Computed values

1. anticotunnite dilithium oxide, uniaxial [010] strain of -1%: r2SCAN (remark: without LO-TO splitting) highest phonon wavenumber at q = 0 (without LO–TO splitting) 691 cm-1; vs lab value: unstrained Li2O (antifluorite, Fm-3m): highest zone-centre phonon = 520 cm⁻¹ (powder, Raman spectroscopy)
2. TiSi3C4 (space group P3m1): GFN1-xTB (tight binding) volume per atom 11.3 Å³/atom
3. MnVRb2F6 (space group Fm-3m): PBEsol volume per atom 14.7 Å³/atom
4. ZnCaBaSe3 (space group Cmcm): r2SCAN one-third of the trace of the high-frequency dielectric tensor 5.403, direction-averaged n(0) 2.325
5. Na2KSbO4 (space group I-42m): r2SCAN computed band gap E_g 3.36 eV
6. Ag3Cu (space group P-6m2): HSE06 computed band gap E_g 0.00 eV
7. InCu4La (space group F-43m), (001) biaxial strain, ε = +2%: r2SCAN ΔE vs. the undeformed cell 4.993 meV/atom, avg. in-plane stress (+ = tension) 2.290 GPa
8. ordered Mg0.5Cd0.5Te (space group R3m), uniaxial [0001] strain of -3%: HSE06 average strain perpendicular to the loading direction 0.858 %
9. PtZrHfS6 (space group P3m1), (0001) biaxial strain, ε = +1.5%: r2SCAN+D3(BJ) strain perpendicular to the (0001) plane -1.025 %
10. ordered Si0.5Ge0.125Sn0.375 (space group R3m), (0001) biaxial strain, ε = +1%: r2SCAN computed band gap E_g 0.00 eV
11. AlGa2P2Sb (space group Cm), +1% biaxial strain in the (100) plane: r2SCAN volume per atom 23.3 Å³/atom
12. rocksalt gallium mononitride, +2% [001] uniaxial strain, lateral dimensions fixed: r2SCAN ΔE vs. the undeformed cell 4.059 meV/atom, uniaxial stress (tension positive) 6.711 GPa